{"compound": "Lu3InC6N12", "space_group": "R3", "method": "r2SCAN", "highest zone-centre vibration of the computed cell [cm⁻¹]": 2270, "energy of mixing from Lu2C3N6 and In2C3N6 in the R-3c structure [meV/atom]": 4.700}
{"compound": "magnesium mercury zinc selenide MgHgZnSe3", "space_group": "P3m1", "system": "(11-20) plane strained biaxially by -3%, remaining dimensions unchanged", "method": "PBEsol", "theoretical smallest direct gap [eV]": 0.311}
{"compound": "Sr4CoCuAg2N2", "space_group": "I4/mmm", "method": "vdW-DF-cx", "remark": "doubtful: it includes the strain energy of another functional's geometry", "formation energy [eV per atom]": -0.51}
{"compound": "cesium tin gallium fluoride CsSnGaF6", "space_group": "P1", "method": "HSE06", "bulk modulus [GPa]": 17}
{"compound": "gallium aluminum selenide GaAlSe3", "space_group": "R3c", "method": "PBEsol", "shear modulus (Hill average) [GPa]": 31.65, "Young's modulus (Hill average) [GPa]": 83.62, "elastic constant C11 [GPa]": 130.0, "elastic constant C12 [GPa]": 63.03, "elastic constant C13 [GPa]": 45.29}
{"compound": "Ta2O5", "space_group": "Pmmn", "system": "-3% biaxial strain in the (001) plane", "method": "PBEsol", "energy relative to the unstrained cell [meV/atom]": 37.24, "mean in-plane stress, positive in tension [GPa]": -13.97}
{"compound": "HfIr2Si2", "space_group": "I4/mmm", "method": "PBEsol", "volume [Å³ per atom]": 15.2}
{"compound": "wurtzite BeO", "space_group": "P6_3mc", "measured": "volume = 6.90 Å³/atom (diffraction)", "method": "HSE06", "volume [Å³ per atom]": 6.8}
{"compound": "thallium indium chloride TlInCl3", "space_group": "R3", "method": "SevenNet-0 (machine-learned potential)", "elastic constant C44 [GPa]": 4.83, "Poisson's ratio (Hill average)": 0.410, "longitudinal speed of sound in a polycrystal [km/s]": 2.408, "transverse speed of sound in a polycrystal [km/s]": 0.941, "elastic Debye temperature [K]": 98.63}
{"compound": "NbPd6Ga intermetallic", "space_group": "P4/mmm", "method": "HSE06", "theoretical band gap [eV]": 0.00}
{"compound": "LaAg2GeSi", "space_group": "I4mm", "system": "+2.4% isotropic strain within the (001) plane", "method": "rev-vdW-DF2", "density of states within about 0.2 eV of the Fermi level [states/eV per atom]": 0.284}
{"compound": "SrCa2Au3 intermetallic", "space_group": "P4/mmm", "method": "PET-OMAD-S (machine-learned potential)", "lowest optical phonon at the zone centre (negative if imaginary) [cm⁻¹]": 46.10}